First-principles data

Q: What does vdW-DF-cx give for TiSn$_3$C$_4$ (No. 160)?
A: The atomic volume is 15.6 A^3/atom.

Q: What does r2SCAN+SOC give for nickel trifluoride (No. 221) (lattice fixed to that of TiF$_3$) (remark: doubtful)?
A: The magnetic moment per atom is 0.34 Bohr magnetons per atom.

Q: What does optB88-vdW give for MgCuAl (Imma) (at 15 GPa)?
A: The atomic volume is 13.8 A^3/atom.

Q: What does TM give for YCuIn (P-62m)?
A: The density of states N(E) averaged over approximately E$_F$ ± 0.4 eV is 0.513 states/eV per atom.

Q: What does r²SCAN give for YMgB$_4$ (No. 191) (superlattice with 1/1 periodicity)?
A: The atomic volume is 10.9 A^3/atom.

Q: What does SCAN give for potassium magnesium vanadate (No. 63)?
A: The electron band mass is 4.96 mₑ.

Q: What does DFT-LDA give for Ca$_3$PdAs$_4$ (No. 71) (lattice fixed to that of Sr$_3$PdAs$_4$)?
A: The density of states N(E) averaged over approximately E$_F$ ± 0.2 eV is 0.354 states/eV per atom.

Q: What does DFT-LDA give for Hf$_2$Pt$_2$ZnHg (No. 2) (remark: doubtful: it includes the strain energy of another functional's geometry)?
A: The energy of mixing ΔE$_{mix}$ (reference states: HfPtZn and HfPtHg, both in space group Cmcm) is -9.915 meV/atom.

Q: What does HSE12s give for WAl$_2$ (No. 63)?
A: The density of states N(E) averaged over approximately E$_F$ ± 0.2 eV is 0.174 states/eV per atom.

Q: What does GGA-PBEsol give for K$_2$Li$_2$SeTe (No. 99)?
A: The lattice parameter a is 4.615 Å, the c is 7.445 Å, the calculated density is 3.128 g/cm³ and the mean NN distance is 2.922 Å.

Q: What does GGA-PBEsol give for Cu$_4$S$_3$O (No. 121) (under an applied pressure of 5 GPa) (remark: without LO-TO splitting)?
A: The highest Γ-point phonon frequency is 434 cm-1.

Task: estimate the PET-MAD-S 1.6 (machine-learned potential) result for InSnIBr$_2$ (No. 12).
Answer: transverse acoustic velocity v$_T$ in polycrystalline form 1.011 km s⁻¹ and Debye temperature from elastic constants 98.94 K

Task: estimate the PBEsol+SOC result for NbNi2Cu (P4/mmm) (on the lattice of NbIr2Cu).
Answer: density of states N(E) averaged over approximately E$_F$ ± 0.2 eV 1.684 states/eV per atom, largest local magnetic moment (spin contribution) 0.448 μ_B and magnitude of the largest atomic orbital magnetic moment 0.025 μ_B

Q: What does r²SCAN give for wurtzite beryllium selenide (No. 186) (sheared by +4.5% between the [1$\bar{1}$00] and [11$\bar{2}$0] axes) (remark: without LO-TO splitting)?
A: The highest Γ-point phonon frequency is 561 cm-1.
In the lab, BeSe (F-43m) shows a highest zone-centre phonon of 501 cm⁻¹ (film, Raman scattering).

Task: estimate the rVV10 result for WSnSSe$_3$ (No. 31).
Answer: lowest zone-centre optic mode frequency (negative when imaginary) 23.26 cm-1

Q: What does PET-OMat-S (machine-learned potential) give for Ti$_4$N (No. 65)?
A: The formation energy is -0.77 eV atom⁻¹.